Computed values

| Formula | Symmetry | System | Theory | Result | observed |
|---|---|---|---|---|---|
| RbLi2BiBr3Cl3 | P1, No. 1 | - | DFT-LDA | calculated E_gap 3.41 eV | - |
| KRb3Br4F4 | Amm2, No. 38 | - | SevenNet-l3i5 (machine-learned potential) | average volume per atom 27.9 Å³/atom | - |
| AlB2-type CaSi2 | P6/mmm, No. 191 | at a pressure of 10 GPa | mBEEF | average volume per atom 18.1 Å³/atom | CaSi2 (P-3m1) at ambient pressure: volume 22.25 Å³/atom (diffraction) |
| Ba2Eu2InGa3Al4 | I4mm, No. 107 | - | DFT (r2SCAN) | bulk modulus B 33 GPa | - |